We ran vdW-DF-cx on orthorhombic WIrO₅ (Amm2) (remark: doubtful: it includes the strain energy of another functional's geometry) and found that its heat of formation is -1.43 eV per atom.
We ran PBEsol on hexagonal WP (P6̄m2) and found that its DOS within ~0.2 eV of EF is 0.377 states/eV per atom, its avg. Fermi velocity vF is 6.889 10⁵ m/s, its GH is 152.8 GPa, its polycrystalline Young's modulus (Hill) is 383.2 GPa, its elastic stiffness coefficient c11 is 394.8 GPa and its elastic stiffness coefficient c12 is 145.1 GPa.
When BaAlBO3F2 (P-62c) (+1.5% uniaxial strain along [0001], other dimensions held) is calculated with r²SCAN (remark: doubtful), the hole effective mass (harmonic mean over directions) is 4.720 m_e.
We ran PBEsol on ZrHfC2 (Pmmn) and found that its calculated band gap is 0.00 eV.
When monoclinic TiZrHf₂S₈ (P2/m) ((001) plane strained biaxially by -1%) is calculated with PBE+D3(BJ), the a is 6.093 angstrom, the b is 3.520 angstrom, the unit cell dimension c is 11.42 angstrom, the volumetric mass density is 5.103 g/cc, the average nearest-neighbour interatomic distance is 2.487 angstrom and the smallest first-neighbour distance of sulfur is 2.438 angstrom.
When wurtzite AlN (P6₃mc) ((0001) plane strained biaxially by +1.5%) is calculated with PBEsol, the energy relative to the unstrained structure is 6.335 meV atom⁻¹ and the avg. in-plane stress (+ = tension) is 6.380 GPa.
When HgKSb (P63/mmc) is measured, the band gap is 0.2 eV (roughly, an indirect gap, at 10 K, by angle-resolved photoemission, on a single crystal). When hexagonal HgKSb (P6₃mc) is calculated with r²SCAN, the calculated band gap is 0.00 eV.
We ran PBEsol on cubic TaPb₂FeO₆ (Fm3̄m) ((111) plane strained biaxially by -2%) and found that its cell volume per atom is 12.4 Å3/atom.
In the lab, PtCo (P4/mmm) shows a net moment of 1.2 μB/atom. We ran PBEsol on L10 PtCo (↑↓↑↓ spin stacking of (100) planes) and found that its net magnetic moment μ is 0.00 Bohr magnetons per atom.
When Mo4SSe7 (Pm) (-1.2% uniaxial strain along [100]) is calculated with r2SCAN+rVV10, the calculated band gap is 0.83 eV.
When monoclinic MoW₂Ta (C2/m) (C2/m ordering, 67% unlike pairs) is calculated with PET-OMat-S (machine-learned potential), the isotropic aggregate VS is 2.488 km/s and the Debye temperature ΘD from the average sound velocity is 326.1 K.
We ran r²SCAN on cubic SnPtLa (F4̄3m) (at the lattice parameters of ThPtSn) and found that its average nearest-neighbour interatomic distance is 2.943 angstrom and its average La-site bond length (4 nearest neighbors) is 2.943 angstrom.
When orthorhombic SnGe₂SiO₈ (Imm2) is calculated with PBE (remark: doubtful: it includes the strain energy of another functional's geometry), the heat of formation is -1.77 eV per atom.
We ran HSE06 on trigonal Hf₃Sr₂BaO₉ (P3̄m1) and found that its calculated band gap is 5.22 eV.
When TaNbC2 (P-6m2) is calculated with PBE, the volumetric mass density is 10.75 g/cc, the average nearest-neighbour interatomic distance is 2.228 angstrom, the a is 3.146 angstrom, the unit cell dimension c is 10.74 angstrom and the average C-site bond length (6 nearest neighbors) is 2.260 angstrom.
When Ge2SSe (Pm) (+3% biaxial strain in the (001) plane, other dimensions held) is calculated with r2SCAN+rVV10, the energy relative to the unstrained structure is 12.01 meV atom⁻¹ and the avg. in-plane stress (+ = tension) is 2.602 GPa.
We ran HSE06@PBE on Ga2TeS (Ima2) and found that its calculated band gap is 0.47 eV.
We ran PBE0@PBE on rhombohedral NbLi₂SbO₆ (R3) and found that its calculated band gap is 5.42 eV.
When tetragonal RuZrPb₂O₆ (P4mm) is calculated with MACE-MPA-0 (machine-learned potential), the minimum optical phonon frequency ω_min at the Γ point (imaginary modes negative) is -47.91 cm-1.
We ran PBEsol on rhombohedral Co₄GeSi₃ (R3) ((101̄0) plane strained biaxially by +1%) and found that its cell volume per atom is 11.0 Å3/atom.
When TaSi3C4 (P3m1) is calculated with PBE, the a is 3.165 angstrom, the unit cell dimension c is 10.62 angstrom, the volumetric mass density is 5.648 g/cc, the average nearest-neighbour interatomic distance is 1.928 angstrom, the smallest first-neighbour distance of tantalum is 2.045 angstrom and the maximum first-shell bond length around tantalum is 2.176 angstrom.
When monoclinic Ti₃ZrSi₂Ge₂ (Pm) (-1.5% equibiaxial strain in (001), other strain components zero) is calculated with PBE, the calculated band gap is 0.00 eV.
We ran PET-OMAD-S (machine-learned potential) on Si2GeSn (Pmm2) and found that its cell volume per atom is 23.9 Å3/atom.
When SnGeO4 (Cmmm) (+1.5% biaxial strain in the (010) plane) is calculated with CHGNet 0.3.0 (machine-learned potential), the cell volume per atom is 11.4 Å3/atom.
We ran SevenNet-0 (machine-learned potential) on trigonal ZnCdO₂ (P3m1) and found that its heat of formation is -1.21 eV per atom.
We ran MACE-MPA-0 (machine-learned potential) on ZrPdSn (F-43m) (-0.75% biaxial strain in the (111) plane) (remark: without LO-TO splitting) and found that its highest optical phonon frequency at Γ is 181 cm-1.
We ran LDA (VWN) on cubic InSc₃N₄ (Pm3̄m) ((001) plane strained biaxially by -1.6%) and found that its calculated min. direct gap is 0.588 eV.
We ran PBE on a 2D form of MoSnS₄ and found that its work function Φ is 5.96 eV.
When trigonal SnSi₃ (P3m1) is calculated with PBEsol (remark: without LO-TO splitting), the highest optical phonon frequency at Γ is 457 cm-1.
We ran r2SCAN+rVV10 on rosiaite-type NiSb2O6 (P-31m) (remark: without LO-TO splitting) and found that its highest optical phonon frequency at Γ is 671 cm-1.
When hexagonal SnCo₂Au (P6̄m2) (without spin polarization) is calculated with LAK (remark: doubtful: it includes the strain energy of another functional's geometry), the ΔE vs. the FM-initialized calculation is 598.5 meV per Co atom.
When hexagonal close-packed Ir (-3% equibiaxial strain in (0001), other strain components zero) is calculated with GFN1-xTB (tight binding), the minimum optical phonon frequency ω_min at the Γ point (imaginary modes negative) is 74.94 cm-1.